Calculations on Mn₂LaGe₂N (space group Cmmm, No. 65) with r2SCAN yield a compression modulus of 92 GPa. Calculations on CuI (space group C2/m, No. 12) with PET-OMAD-S+D3(BJ) (machine-learned potential) yield a min. optical phonon freq. at Γ (imag. as negative) of -63.01 cm^-1. Calculations on Sc2CoIn (space group P4/mmm) with r2SCAN yield a formation energy from the elements of -0.49 eV atom⁻¹. With DD-RSH-CAM, we obtain for Mg₂Si₂PSbAs₂ (space group C2, No. 5) (+1.5% isotropic strain within the (001) plane) a calculated minimum vertical band gap of 1.625 eV. With LDA, we obtain for AcLi₂NaP₂ (space group P3̄m1, No. 164) an electron band mass of 0.38 m₀. Calculations on AlGaS₂Se (space group Cm, No. 8) (-0.5% isotropic strain within the (100) plane) with HSE12 yield a calculated bandgap of 3.35 eV. With SevenNet-0 (machine-learned potential), we obtain for Al₅Ta₃ (space group Cmmm, No. 65) a min. optical phonon freq. at Γ (imag. as negative) of 69.88 cm^-1. With PBEsol, we obtain for HgLiFrS₂ (space group I4̄m2, No. 119) (remark: doubtful) an average ε_∞ of 5.967 and a mean long-wavelength refractive index of 2.443. Calculations on VTiZrS₆ (space group P3m1, No. 156) with r²SCAN+D3(BJ) yield a crystal density of 3.583 g/cm3, a mean nearest-neighbour distance of 2.451 Å, a cell length a of 3.463 Å, a c-axis lattice parameter of 17.06 Å and a mean distance between the vanadium site and the 6 closest atoms of 2.404 Å. Calculations on ZnO (+2.4% isotropic strain within the (101̄0) plane) with LDA yield a min. optical phonon freq. at Γ (imag. as negative) of 88.92 cm^-1. With r2SCAN, we obtain for FeNi4 (space group Immm) (+3% biaxial strain in the (100) plane) (remark: without LO-TO splitting) a maximum zone-center phonon frequency (no LO-TO splitting) of 248 cm^-1. With optB88-vdW, we obtain for In₄PBi₃ (space group P4̄3m, No. 215) (remark: without LO-TO splitting) a maximum zone-center phonon frequency (no LO-TO splitting) of 243 cm^-1. With r²SCAN+D3(BJ), we obtain for PtSnS₄ (space group P3̄m1, No. 164) a reciprocal of the direction-averaged inverse hole effective mass of 1.168 m₀. Calculations on TaAgO₃ (space group R3̄, No. 148) with r2SCAN yield an average volume per atom of 13.6 Å^3/atom. Measurements on TaAgO3 (R3c) find a volume of 12.10 Å³/atom (diffraction). With MACE-MPA-0 (machine-learned potential), we obtain for Pt₃NiLa₄Si₄ (space group C2, No. 5) an average volume per atom of 22.1 Å^3/atom. Calculations on Sn₂La (space group Fd3̄m, No. 227) with PET-OMat-S (machine-learned potential) yield an average volume per atom of 29.1 Å^3/atom. With r2SCAN, we obtain for AuCuTlRbI₄ (space group C2, No. 5) an electron band mass of 1.67 m₀. Calculations on Al₂CuNiRu₂Ti₂ (space group P4̄m2, No. 115) with MS-PBEl yield a formation energy from the elements of -0.63 eV atom⁻¹. Calculations on ThMg₂S₄ (space group Cmmm, No. 65) with DD-RSH-CAM+SOC yield a calculated minimum vertical band gap of 3.625 eV. With PBEsol, we obtain for CoTiS₂ (space group P3̄1m, No. 162) (remark: doubtful) a magnetic moment per atom of 0.06 μB per atom. With PBEsol, we obtain for Ru₃NiNb₈ (space group C2/m, No. 12) (remark: doubtful: it relaxed to a cell whose proportions differ from the given one's by over 8%) a compression modulus of 222 GPa. With LDA, we obtain for Mg4SeTe3 (space group Cmmm) an average volume per atom of 23.7 Å^3/atom. With HSE06, we obtain for Bi₂LuNaO₆ (space group R3, No. 146) an electron band mass of 0.45 m₀. With PET-OMAD-S+D3(BJ) (machine-learned potential), we obtain for AlInTe₃ (space group P2₁/m, No. 11) (remark: doubtful: it relaxed to a cell whose proportions differ from the given one's by over 8%) a compression modulus of 26 GPa.